Q: What does r2SCAN+D4 give for TiMoTe4 [No. 31]?
A: The calculated energy band gap is 0.00 eV.

Q: What does r2SCAN give for TlV8Se14S2 [Pm]?
A: The formation energy from the elements is -0.85 eV/atom.

Task: estimate the r2SCAN result for interstitial He in Sc8ThSi2S9 [C2/m].
Answer: He binding energy (one added atom) -0.29 eV, lattice volume expansion due to a single helium interstitial 3.2 Å³ and change in total magnetization of the cell upon insertion of one He atom 0.00 μ_B

Q: What does a hybrid's calculation of manganese's light (HSE06 ΔSCF on r2SCAN+U's structure, scaled to measurement) give for CaCd(AsO4)(OH) [C2/c]?
A: The Mn²⁺ emission energy is 1.96 eV.

Q: What does r2SCAN give for Ni11Fe2O14(-114) [No. 2]?
A: The E_vac − E_VBM is 4.75 eV.

Q: What does r2SCAN give for Ca3MgTe2Se2 [No. 25]?
A: The formation energy from the elements is -1.85 eV/atom.

Q: What does r2SCAN give for NiAs2 [Pbca]?
A: The formation energy from the elements is -0.28 eV/atom.

Task: estimate the r2SCANh result for Cu12Hg5CdIn11BS30 [P1].
Answer: mass per unit volume 5.29 g/cm3 and decomposition energy (negative if stable) 31 meV per atom